Calculated properties

crystal & symmetry & theory & volume [Å³ per atom] & measured \\
\hline
W10O29 & P2/m & DFT (r2SCAN) & 13.8 & volume 13.67 Å³/atom (diffraction) \\
Pt3Ta & P21/m & vdW-DF3-opt2 & 15.6 & volume 15.35 Å³/atom (diffraction) \\
PRbSe6 & Pca21 & DFT (LDA) & 26.2 & volume 28.92 Å³/atom (293 K, diffraction) \\
EuGeKS4 & P21 & rVV10 & 26.0 & volume 25.33 Å³/atom (167 K, diffraction) \\
bismuthinite (Bi2S3) & Pnma & vdW-DF2 & 29.0 & volume 24.91 Å³/atom (diffraction) \\
YAH (AlO3Y) & - & B3LYP & 12.0 & volume 12.34 Å³/atom (diffraction) \\
A15 IrTi3 & - & r2SCAN+rVV10 & 15.5 & volume 15.71 Å³/atom (diffraction) \\
spinel Co2O4Zn & - & BLYP & 10.0 & - \\
foordite Nb2O6Sn & - & HSE06+D3 & 12.6 & volume 12.87 Å³/atom (diffraction) \\
Cr2N & P-31m & PET-OMATPES (a learned potential that was trained on r2SCAN), at its own relaxed structure and not DFT's & 9.5 & volume 9.97 Å³/atom (diffraction) \\
Ag5SbS4 & Cmc21 & AM05 & 20.5 & volume 20.80 Å³/atom (diffraction) \\
permingeatite (Cu3SbSe4) & - & DFT (r2SCAN) & 22.6 & volume 22.59 Å³/atom (diffraction) \\
Tl2S & R3 & vdW-DF-cx & 28.5 & volume 28.91 Å³/atom (diffraction) \\
Ge3V5 & I4/mcm & optB88-vdW & 13.8 & Ge3V5 (P63/mcm): volume 14.23 Å³/atom (diffraction) \\
orthorhombic FeNdO3 & - & PBE+U & 12.3 & volume 11.82 Å³/atom (293 K, diffraction) \\
B20 FeSi & - & hybrid DFT (HSE06) & 11.4 & - \\
CCs2O3 & P21/c & PBE0 & 22.0 & volume 21.21 Å³/atom (diffraction) \\
CaFeO6Si2 & C2/c & HSEsol & 11.0 & volume 11.25 Å³/atom (diffraction) \\
TbInO3 & P63cm & revPBE & 14.8 & volume 14.14 Å³/atom (273 K, diffraction) \\
B2Fe2O5 & P-1 & optB86b-vdW & 9.6 & - \\
C14 Al2Hf & P63/mmc & HSEsol & 16.9 & - \\
L10 AlTi & - & revPBE & 16.5 & - \\
ErSi & Cmcm & BLYP & 21.9 & volume 20.49 Å³/atom (diffraction) \\
EuLiPSe4 & Ama2 & BEEF-vdW & 27.2 & - \\